At the DFT-PBEsol level, Y3Au2Pd3 in P-62m shows a volume of 20.4 Å³/atom.
According to DFT-r2SCAN, GaB₄P₅ in R3m has a volume of 13.2 Å³/atom.
According to MACE-MPA-0 (machine-learned potential), CsCl-type RuAl ((110) in-plane biaxial strain of +0.8%) has a volume of 13.8 Å³/atom. When unstrained RuAl (Pm-3m) is measured, the volume is 13.39 Å³/atom (diffraction).
According to DFT-r2SCAN, PbSnMgSe₃ in Imm2 has a volume of 26.0 Å³/atom.
At the DFT-PBEsol level, cubic perovskite SrFeO3 in Pm-3m shows a volume of 10.9 Å³/atom.
At the BEEF-vdW level, CsCuSe in P6₃/mmc shows a volume of 30.3 Å³/atom.
At the PET-OMat-S (machine-learned potential) level, Hf₄V₅ in I4/mmm shows a volume of 17.5 Å³/atom.
According to DFT (LDA), NbPSe in P4/nmm has a volume of 17.1 Å³/atom. When NbPSe (Immm) is measured, the volume is 17.15 Å³/atom (diffraction).